Simulation summary

Formula, Symmetry, lab value, Theory, Result
In3La4Zn, "P4/mmm, #123", -, r2SCAN, wavelength (dip in reflectance) 650 nm; reflectance (dip in reflectance) 57 %
AuYZn11, "C2/m, #12", -, r2SCAN, colour CIELAB (L*) 83; colour CIELAB (a*) 2; colour CIELAB (b*) -2; colour CIELAB (C*) 3
AgAu4Ca2Si3, "P-4m2, #115", -, r2SCAN, states at Fermi level with spin-orbit coupling 0.34 per eV per atom
Cs2UI5Br, Cm, -, r2SCAN+U, energy of formation -1.55 eV/atom
K2LiInAs2, Cmce, volume 26.55 Å³/atom (diffraction), r2SCAN+rVV10, volume 26.3 Å³/atom
GaMgZr2, "P4/mmm, #123", -, r2SCAN, unscreened plasma energy of free electrons 4.26 eV; least unscreened plasma energy over polarisations 3.01 eV; lowest plasmon 15.29 eV; sunlight absorbed by an opaque piece 43 %; daylight through a 10 nm film 27 %; width of hyperbolic range 0.00 eV
AgS5Sb3, "C2/m, #12", -, r2SCAN, "band centre from the valence band top (filled shells, S 3p) -3.42 eV"
omeiite (As2Os), -, "optical gap 0.9 eV (298 K, approximate, diffuse reflectance)", HSE06, theoretical band gap 1.27 eV